Computed values

With r2SCAN meta-GGA, we obtain for Na3ScB2O6 in P21/c, No. 14 a mean atomic volume of 11.0 Å^3/atom. In the lab, it shows a volume of 11.13 Å³/atom (153 K, diffraction).
Calculations on PtOs2Re2 in Cmcm, No. 63 with r2SCAN meta-GGA yield a mean atomic volume of 14.4 Å^3/atom.
With r2SCAN meta-GGA, we obtain for W5Ge3 in I4/mcm, No. 140 a mean atomic volume of 15.1 Å^3/atom.
With r2SCAN meta-GGA, we obtain for MnPrSi in P4/nmm, No. 129 a mean atomic volume of 21.4 Å^3/atom.